Simulation summary

compound & symmetry & case & functional & remark & result & measured \\
\hline
GeO$_{2}$ & Fm-3m, #225 & - & MACE-MPA-0 (machine-learned potential) & - & ΔH$_{f}$ -1.22 eV atom⁻¹ & GeO2 (phase not stated): formation enthalpy -580 kJ/mol (298 K) \\
Zn8S7Se & P3m1 & - & Stillinger-Weber (force field) & - & cell volume per atom 20.2 Å^3/atom & - \\
C11b FeAl$_{2}$ & - & - & GGA-PBEsol & - & lowest zone-center optical phonon frequency (negative if imaginary) 266.5 1/cm & - \\
TlMnTiF$_{7}$ & Cmcm, #63 & - & PBE+U & - & lattice constant a 6.557 Å; cell parameter along the b axis 10.95 Å; c 8.169 Å & - \\
CoNi$_{3}$Al$_{4}$ & Im-3m, #229 & -1% biaxial strain parallel to (001) & GGA-PBEsol & - & density of states within about 0.2 eV of the Fermi energy 0.560 states/eV per atom; degree of spin polarisation around E$_{F}$ -17.47 %; largest on-site spin moment 0.540 Bohr magnetons; energy difference ΔE with respect to the unstrained lattice 0.911 meV/atom; ⟨σ$_{∥}$⟩ (tension positive) -1.343 GPa & - \\
MnFePtNi$_{9}$ & P3m1, #156 & -2.4% biaxial strain parallel to (0001) & GGA-PBE & - & total magnetic moment per atom 0.97 μB/atom & - \\
half-Heusler MgCuSb & F-43m & +1.5% biaxial strain in the (001) plane & GGA-PBEsol & - & lowest zone-center optical phonon frequency (negative if imaginary) 157.6 1/cm & - \\
ordered MoS$_{0.5}$Se$_{1.5}$ & - & sheet & Stillinger-Weber (force field) & - & lowest zone-center optical phonon frequency (negative if imaginary) 124.0 1/cm & - \\
Sc3Al2N5 & R-3m & -1.5% biaxial strain in the (0001) plane & GGA-PBE & - & hole effective mass (harmonic mean over directions) 0.475 m0; energy difference ΔE with respect to the unstrained lattice 8.029 meV/atom; ⟨σ$_{∥}$⟩ (tension positive) -8.298 GPa & - \\
BiOF & R-3m & - & GGA-PBEsol & - & lattice constant a 3.966 Å; c 20.17 Å; calculated density 8.848 g/cm3; avg. NN distance r$_{NN}$ 2.330 Å; shortest center-to-vertex distance in the Bi coordination polyhedron 2.247 Å; longest Bi–X distance (X = first-shell neighbor) 2.794 Å & BiOF (zavaritskite, P4/nmm): density 9 g/cm³ (synthetic) \\
RbLaCrO4 & Pbcm & - & PBE+U & - & largest on-site spin moment 2.080 Bohr magnetons & - \\
Nb$_{3}$P & I-42m, #121 & at a pressure of 20 GPa & r²SCAN & - & cell volume per atom 15.1 Å^3/atom & - \\
Ruddlesden-Popper Ba2PbO4 & I4/mmm & - & PW91 & - & calculated direct gap E$_{g}$,dir 1.238 eV & - \\
TaNbN2 & Imm2 & - & MACE-MPA-0 (machine-learned potential) & - & lowest zone-center optical phonon frequency (negative if imaginary) 130.3 1/cm & - \\
Al3InN4 & Cm & -1.5% uniaxial strain along [010] & PET-OMat-S (machine-learned potential) & - & energy difference ΔE with respect to the unstrained lattice 2.247 meV/atom; σ (uniaxial, tension positive) -4.053 GPa & - \\
tetragonal PbTiO3 & P4mm & at 16 GPa & GLLB-SC & - & hole effective mass (harmonic mean over directions) 0.496 m0 & - \\
RuCoPtNi & Pmmm, #47 & - & LAK & not the ground state & total magnetic moment per atom 1.35 μB/atom & - \\
NiCu & P-6m2, #187 & - & LDA & - & mean magnitude of the group velocity on the Fermi surface 3.217 10⁵ m/s; largest on-site spin moment 0.135 Bohr magnetons & - \\
ordered Cd$_{0.75}$Hg$_{0.25}$S & P-43m, #215 & cell parameters taken from Cd$_{3}$HgSe$_{4}$ & LDA & - & Hill-averaged Poisson ratio 0.259; polycrystalline longitudinal sound velocity 3.524 km s⁻¹; polycrystalline shear wave velocity 2.009 km s⁻¹; Debye temperature derived from elastic moduli 219.8 K & - \\
ordered Sc$_{0.375}$Ga$_{0.25}$Al$_{0.375}$N & Cm, #8 & - & MACE-MPA-0 (machine-learned potential) & - & ΔH$_{f}$ -1.14 eV atom⁻¹ & - \\
H$_{2}$CdSnO$_{4}$ & Pm, #6 & cell parameters taken from H$_{2}$CdGeO$_{4}$ & GGA-PBE & doubtful & hole effective mass (harmonic mean over directions) 1.945 m0 & - \\
ordered YCo$_{4}$Ga$_{0.5}$Al$_{0.5}$ & Cmmm, #65 & - & GGA-PBE & - & density of states within about 0.4 eV of the Fermi energy 1.325 states/eV per atom; degree of spin polarisation around E$_{F}$ -57.14 %; largest on-site spin moment 1.165 Bohr magnetons & - \\
SnPbSi$_{2}$P$_{2}$As$_{2}$ & Cm, #8 & - & r²SCAN & - & ΔH$_{f}$ 0.08 eV atom⁻¹ & - \\
Co$_{2}$Pt$_{3}$Si$_{10}$ & I4/mmm, #139 & - & PET-MAD-S 1.6 (machine-learned potential) & - & cell volume per atom 14.5 Å^3/atom & - \\
NiPt & R-3m, #166 & spin-polarized, FM & SCAN & doubtful: it includes the strain energy of another functional's geometry & ΔH$_{f}$ -0.07 eV atom⁻¹ & NiPt (P4/mmm): formation enthalpy -19 kJ/mol (298 K, calorimetry) \\
ordered HfS$_{0.5}$Se$_{1.5}$ & P3m1, #156 & - & GW (G0W0@PBEsol) & - & calculated electronic band gap 0.97 eV & HfS0.5Se1.5 (alloy, P-3m1): band gap 1.35 eV (300 K, optical absorption edge) \\
MnS & R-3m, #166 & -0.8% biaxial strain parallel to (0001) & GGA-PBEsol & - & calculated electronic band gap 0.26 eV & - \\
GeBi$_{4}$Te$_{7}$ & P-3m1, #164 & - & HSE & - & calculated direct gap E$_{g}$,dir 0.708 eV & band gap 0.21 eV (electrical resistivity) \\
SrPbTi$_{2}$O$_{6}$ & P4mm, #99 & - & SevenNet-l3i5+D3(BJ) (machine-learned potential) & - & cell volume per atom 12.3 Å^3/atom & - \\
α-quartz SiO2 & P3221 & +3.6% biaxial strain in the (0001) plane & GGA-PBEsol & without LO-TO splitting & highest Γ-point phonon frequency 1153 1/cm & unstrained SiO2 (P3221): highest zone-centre phonon 1157 cm⁻¹ (1.5 K, infrared reflectivity fit) \\
ordered Ga$_{0.5}$Al$_{0.5}$N & P3m1, #156 & +1% uniaxial strain parallel to [1-100] & PET-OMat-S+D3(BJ) (machine-learned potential) & without LO-TO splitting & highest Γ-point phonon frequency 702 1/cm & - \\
Cd$_{6}$Se$_{5}$Te & Cm, #8 & +1.5% biaxial strain parallel to (010) & r²SCAN & - & energy difference ΔE with respect to the unstrained lattice 2.647 meV/atom; ⟨σ$_{∥}$⟩ (tension positive) 1.058 GPa & - \\